{"compound": "cubic barium zirconate", "space_group": "#221", "experiment": "band gap 5.0 eV (perovskite, powder, optical spectroscopy)", "method": "DFT-LDA", "calculated widest gap in the density of states around EF [eV]": 3.024, "calculated E_LUMO − E_HOMO [eV]": 3.024}
{"compound": "rhombohedral lanthanum gallate", "space_group": "#167", "system": "Hg_Ga, 1 of 6 replaced", "experiment": "undoped LaGaO3 (Pnma): band gap 4.4 eV", "method": "DD-RSH-CAM", "calculated widest gap in the density of states around EF [eV]": 3.590, "calculated E_LUMO − E_HOMO [eV]": 0.000, "total spin moment ms of the cell [Bohr magnetons]": 1, "largest single-site spin moment (m_max) [Bohr magnetons]": 0.143}
{"compound": "zirconium tin platinum sulfide (ZrSnPtS₆)", "space_group": "#8", "method": "rVV10", "calculated widest gap in the density of states around EF [eV]": 0.923, "calculated E_LUMO − E_HOMO [eV]": 0.923}
{"compound": "thallium tin bromide (TlSnBr₃)", "space_group": "#161", "method": "SCAN+rVV10", "calculated widest gap in the density of states around EF [eV]": 1.653, "calculated E_LUMO − E_HOMO [eV]": 1.653}
{"compound": "Tl₂HgSiSe₄", "space_group": "#121", "system": "neutral V_Si, 32 atoms/cell", "method": "HSE", "calculated widest gap in the density of states around EF [eV]": 1.221, "calculated E_LUMO − E_HOMO [eV]": 1.221}
{"compound": "BaSc₂Se₄O₁₂", "space_group": "#2", "system": "neutral Seᵢ, 38 atoms/cell", "method": "B3PW91", "calculated widest gap in the density of states around EF [eV]": 3.907, "calculated E_LUMO − E_HOMO [eV]": 3.907}
{"compound": "Li2In2STe3", "space_group": "C2", "method": "HSE", "calculated widest gap in the density of states around EF [eV]": 2.272, "calculated E_LUMO − E_HOMO [eV]": 2.272}
{"compound": "Cu₂ZnSiS₂Te₂", "space_group": "#5", "system": "Se_Te, 1 of 8 replaced", "method": "GW (G₀W₀@r2SCAN)", "calculated widest gap in the density of states around EF [eV]": 1.514, "calculated E_LUMO − E_HOMO [eV]": 1.514}
{"compound": "ordered ZnS₀.₅Se₀.₅", "space_group": "#26", "system": "neutral V_Se (site 1 of 2), 32 atoms/cell", "method": "AK13", "calculated widest gap in the density of states around EF [eV]": 2.276, "calculated E_LUMO − E_HOMO [eV]": 2.276}
{"compound": "CdZn₅Se₃Te₃", "space_group": "#8", "system": "S_Se (site 2 of 3), 1 of 9 replaced", "method": "DD-RSH-CAM", "calculated widest gap in the density of states around EF [eV]": 2.347, "calculated E_LUMO − E_HOMO [eV]": 2.347}
{"compound": "Mg3HfTi2N6", "space_group": "C2/m", "method": "HSE", "calculated widest gap in the density of states around EF [eV]": 1.524, "calculated E_LUMO − E_HOMO [eV]": 1.524}
{"compound": "potassium gold antimonide (K₂AuSb)", "space_group": "#63", "method": "DD-r2SCANH", "calculated widest gap in the density of states around EF [eV]": 1.823, "calculated E_LUMO − E_HOMO [eV]": 1.823}